Calculated properties

Calculations on wurtzite InN (space group P63mc) (-1.5% uniaxial strain along [0001]) with DFT (PBE) (remark: doubtful: the gap is so narrow that the bands may be crossed or inverted) yield a calculated band gap of 0.0 eV. When unstrained InN (wurtzite, P63mc) is measured, the band gap is 0.7 eV (298 K, approximate). With HSE06@PBE, we obtain for a sheet of GaTe (-2.4% biaxial strain in its plane) a calculated direct band gap of 2.976 eV. With PET-OMat-S (machine-learned potential), we obtain for monoclinic ordered Ga₀.₅Al₀.₅P₀.₂₅As₀.₇₅ (space group No. 8) a volume of 23 Å3/atom. With DFT-LDA, we obtain for diamond-cubic Ge (space group Fd-3m) a calculated band gap of 0.3 eV. Calculations on cubic SrRuO₃ (space group No. 221) (using the SrFeO₃ cell parameters) with DFT (PBEsol) yield a net magnetic moment μ of 0.2 μB/atom. Experiment gives unstrained SrRuO3 (orthorhombic perovskite, Pnma) a saturation moment per atom of 0.32 μB (single crystal, magnetization). Calculations on trigonal ZrSn₃Se₈ (space group No. 164) ((0001)-plane biaxial strain: -0.75%) with DFT-LDA yield an elastic strain energy of 1.144 meV/atom and an average in-plane normal stress (+ tensile, − compressive) of -1.011 GPa. Calculations on monoclinic ordered Hf₀.₅Zr₀.₅Se₂ (space group No. 7) ((010)-plane biaxial strain: -1%) with HSE06@PBE yield a calculated band gap of 1.5 eV. Calculations on monoclinic NiPO₃ (space group No. 12) with rev-vdW-DF2 yield a volume of 11 Å3/atom.